DFT results

NiAs-type PtSn (#194), +1.5% biaxial strain in the (0001) plane by DFT-PBEsol → volume 20.5 Å³/atom [measured: unstrained PtSn (P63/mmc): volume 19.78 Å³/atom (diffraction)]
body-centered cubic Ba by r2SCAN+D3(BJ)-ATM → volume 63.3 Å³/atom [measured: volume 62.50 Å³/atom (5 K, diffraction)]
MgHgTe2 (#122) by SCAN → volume 33.8 Å³/atom
RhAg (#164) by vdW-DF3-opt1 → volume 15.2 Å³/atom